Simulation summary

[r²SCAN] B1 Ni1 Ta1 in P-62m, No. 189: mass density = 12.73 g/cm³, cohesive energy per atom = 6.87 eV atom⁻¹, N(E_F) = 0.27 per eV per atom
[GGA-PBE] Al1 O4 Sb1 in I41md, No. 109: formation energy from the elements = -2.0 eV atom⁻¹
[r2SCANh] PbS in Pm-3m: mean atomic volume = 24 Å3/atom [lab value: PbS (Fm-3m): volume 26.15 Å³/atom (diffraction)]
[r²SCAN] Li2BN2 in Immm: mean atomic volume = 12 Å3/atom
[HSE] Lu2 O6 Rb1 Ta1 in P21, No. 4: calculated direct band gap = 5.72 eV
[r²SCAN] Fe2Pt in I4/mmm: formation energy from the elements = -0.2 eV atom⁻¹
[HSE] A-type Y2O3 in P-3m1, No. 164: calculated band gap = 5.8 eV [lab value: Y2O3 (Ia-3): band gap 5.6 eV (approximate value)]
[r²SCAN] Ba1 O5 Y2 Zn1 in Pnma, No. 62: mass density = 6.14 g/cm³, ΔE vs. competing phases = 1 meV atom⁻¹, cohesive energy per atom = 6.05 eV atom⁻¹
[r²SCAN] Nb2 O6 Sr1 in P-31m, No. 162: magnetization M = 0.0 μB per atom
[GGA-PBE] Co5 Fe7 Ga4 in P-43m, No. 215: mass density = 8.53 g/cm³, ΔE vs. competing phases = 26 meV atom⁻¹, cohesive energy per atom = 4.54 eV atom⁻¹, N(E_F) = 0.88 per eV per atom
[r2SCAN+U] Fe4 Li1 O8 V1 in C2/m, No. 12: maximum magnetic moment on an individual atom = 3.95 Bohr magnetons, volume magnetization μ_0M = 0.16 T
[r²SCAN] Ca2 Fe1 H6 in Fm-3m, No. 225: magnetization M = 0.0 μB per atom
[GGA-PBE] B4 Hf1 Ta1 in P6/mmm, No. 191: mean atomic volume = 10 Å3/atom
[r2SCAN+rVV10] Ag2 Au1 Sb1 Te3 in Cc, No. 9: bulk modulus B_0 = 36 GPa
[r2SCAN+rVV10] As2 Ba2 Ca2 O1 in I4/mmm, No. 139: magnetization M = 0.0 μB per atom
[r2SCAN+rVV10] Mg2C in Fm-3m: mass density = 2.54 g/cm³, ΔE vs. competing phases = 153 meV atom⁻¹, cohesive energy per atom = 3.63 eV atom⁻¹ [lab value: density 2.503 g/cm³ (cubic)]
[r2SCAN with spin-orbit coupling] Mg1 Pb1 Sn1 Sr3 in Pmc21, No. 26: proportion of conduction band edge spin polarization along one axis, r2SCAN meta-GGA = 91 %, ΔE_valley (VBM, r2SCAN) = 0.000 meV
[HSEsol] Cu1 H1 S1 in P213, No. 198: formation energy from the elements = -0.3 eV atom⁻¹
[r²SCAN] Cu1 Li5 S3 in Imm2, No. 44: mass density = 2.41 g/cm³, ΔE vs. competing phases = 13 meV atom⁻¹, cohesive energy per atom = 3.58 eV atom⁻¹
[r2SCAN+rVV10] PtAl2I8 in C2/m: magnetization M = 0.0 μB per atom
[r²SCAN] Cs1 H1 S1 in I4/m, No. 87: mass density = 3.50 g/cm³, ΔE vs. competing phases = -183 meV atom⁻¹, cohesive energy per atom = 2.93 eV atom⁻¹
[r2SCAN+rVV10] VMoO4F2 in P-1: mean atomic volume = 12 Å3/atom
[r2SCAN+U] Ce1 O6 Sc2 Y1 in Pmn21, No. 31 (remark: the magnetic order is undecided): magnetization M = 0.0 μB per atom
[r²SCAN] Al3 Lu2 Ti1 in R-3m, No. 166: mean atomic volume = 20 Å3/atom